{"formula": "HfZrGe2O8", "sg": "I-4, No. 82", "case": "-1% uniaxial strain along [110]", "xc": "DFT-PBE", "remark": "doubtful", "conduction-band effective mass [m_e]": 0.80}
{"formula": "Hf2NbTi5Si8", "sg": "Pmm2, No. 25", "case": "-1.2% biaxial strain in the (010) plane", "xc": "DFT-r2SCAN", "first-shell Nb bond distance (max.) [Å]": 2.871, "(010) out-of-plane strain [%]": 1.241}
{"formula": "Sr2RuNbO6", "sg": "I4/m, No. 87", "case": "-3% uniaxial strain along [110]", "xc": "DFT-PBE", "density of states within about 0.2 eV of the Fermi energy [states/eV per atom]": 0.306, "spin polarization near the Fermi level [%]": -84.34, "maximum atom-resolved spin moment [Bohr magnetons]": 0.795}
{"formula": "Fe3PtNi8", "sg": "Pmmm", "case": "+3% biaxial strain in the (100) plane, other dimensions held", "xc": "DFT-PBEsol", "density of states within about 0.4 eV of the Fermi energy [states/eV per atom]": 0.948, "spin polarization near the Fermi level [%]": -56.35, "maximum atom-resolved spin moment [Bohr magnetons]": 2.968, "mean biaxial stress (tension positive) [GPa]": 12.64}
{"formula": "rock-salt lithium fluoride", "xc": "PET-OMAD-S (machine-learned potential)", "polycrystalline longitudinal elastic wave velocity v_l [km s⁻¹]": 7.735, "speed of sound (shear waves, polycrystal) [km s⁻¹]": 4.575, "Debye temperature Θ_D from the average sound velocity [K]": 754.1, "measured": "longitudinal speed of sound = 7.323 km/s (isotropic speed), transverse speed of sound = 4.308 km/s (rock salt, 298 K, adiabatic, Hill average from single-crystal constants, ultrasonic pulse), Debye temperature = 730 K (calorimetric, near 0 K, from T^3 law)"}
{"formula": "HfTi3O8", "sg": "C222, No. 21", "case": "+3% biaxial strain in the (010) plane", "xc": "DFT-PBEsol", "first-shell Ti bond distance (max.) [Å]": 2.015, "(010) out-of-plane strain [%]": -3.874}
{"formula": "W6Ir5Pt", "sg": "Pmm2, No. 25", "case": "at 5 GPa", "xc": "DFT-r2SCAN", "density of states within about 0.4 eV of the Fermi energy [states/eV per atom]": 0.534}
{"formula": "HfSiCSn", "sg": "Cm, No. 8", "case": "at 0.5 GPa", "xc": "DFT-PBEsol", "density of states within about 0.4 eV of the Fermi energy [states/eV per atom]": 0.512}
{"formula": "PtS2 (platinum disulfide)", "case": "2D sheet", "xc": "DFT (LDA)", "conduction band minimum below the vacuum level [eV]": 4.76}
{"formula": "Mn2NiAgSb2", "sg": "R3m, No. 160", "case": "on the lattice of Mn2NiCuSb2", "xc": "DFT-PBEsol", "density of states within about 0.2 eV of the Fermi energy [states/eV per atom]": 0.377, "spin polarization near the Fermi level [%]": -4.43, "maximum atom-resolved spin moment [Bohr magnetons]": 3.696}
{"formula": "WMoCSi", "sg": "P3m1, No. 156", "xc": "PET-MAD-S 1.6 (machine-learned potential)", "remark": "without LO-TO splitting", "highest phonon wavenumber at q = 0 (without LO–TO splitting) [cm⁻¹]": 643}
{"formula": "β-Ag2Te", "sg": "P21/c", "case": "-0.8% biaxial strain in the (010) plane", "xc": "DFT-r2SCAN", "unit cell dimension a [Å]": 7.931, "b-axis lattice constant [Å]": 4.541, "c [Å]": 8.980, "density ρ [g/cm3]": 8.303, "mean distance to the closest neighbouring atom [Å]": 2.846, "shortest Te nearest-neighbour distance [Å]": 2.849, "measured": "Ag2Te (monoclinic beta phase, P21/c): a = 8.162, b = 4.467, c = 8.973 Å (P21/c setting, on the paper's own axes); unstrained Ag2Te (hessite, monoclinic, P21/c): density = 8.4 g/cm³ (specific gravity of mineral)"}
{"formula": "ZrSSe", "case": "sheet, -1.6% biaxial strain in its plane", "xc": "vdW-DF-C09", "remark": "doubtful", "IP [eV]": 5.59}
{"formula": "Ca3ZnO4", "sg": "Pm-3m, No. 221", "xc": "rigid-ion Morse (force field)", "isotropic shear modulus μ (Hill approximation) [GPa]": 70.61, "isotropic Young's modulus in the Voigt–Reuss–Hill (VRH) scheme [GPa]": 178.3, "elastic stiffness constant C11 [GPa]": 269.7, "elastic stiffness constant C12 [GPa]": 52.59, "elastic stiffness constant C44 [GPa]": 52.58, "Poisson's ratio from the Hill-averaged bulk and shear moduli": 0.262}
{"formula": "MoSe2 (molybdenum diselenide)", "case": "2D sheet, +1.5% biaxial strain in its plane", "xc": "DFT-PBE", "theoretical lowest direct band-gap energy E_dir [eV]": 1.310}
{"formula": "RbC8", "sg": "Fddd", "case": "-1.2% uniaxial strain along [010]", "xc": "DFT-PBE", "strain energy per atom [meV per atom]": 3.878, "longitudinal stress in uniaxial tension (+) or compression (−) [GPa]": -6.963}
{"formula": "Fe7Pd", "sg": "Im-3m, No. 229", "xc": "WC", "density of states within about 0.2 eV of the Fermi energy [states/eV per atom]": 1.054, "spin polarization near the Fermi level [%]": 3.98, "maximum atom-resolved spin moment [Bohr magnetons]": 2.456}
{"formula": "AlTaO4 (aluminum tantalate)", "sg": "Cmmm, No. 65", "xc": "GW (G0W0 from LDA)", "theoretical E_gap [eV]": 3.68}
{"formula": "Ti3AlC", "sg": "Pm-3m, No. 221", "xc": "DFT-PBE", "remark": "without LO-TO splitting", "highest phonon wavenumber at q = 0 (without LO–TO splitting) [cm⁻¹]": 684}
{"formula": "Sb2GaP3", "sg": "P-6m2, No. 187", "xc": "DFT-PBEsol", "density of states within about 0.2 eV of the Fermi energy [states/eV per atom]": 0.351}
{"formula": "BNbC2", "sg": "P3m1, No. 156", "xc": "DFT-PBEsol", "density of states within about 0.2 eV of the Fermi energy [states/eV per atom]": 0.445}
{"formula": "SiPd", "sg": "I-4m2, No. 119", "xc": "DFT-PBEsol", "density of states within about 0.2 eV of the Fermi energy [states/eV per atom]": 0.540}
{"formula": "Sn2GeC7", "sg": "Imm2", "xc": "DFT-r2SCAN", "formation energy from the elements [eV atom⁻¹]": 1.03}
{"formula": "Zr3TaAl2C2", "sg": "P3m1, No. 156", "xc": "CHGNet 0.3.0 (machine-learned potential)", "volume [Å3/atom]": 16.5}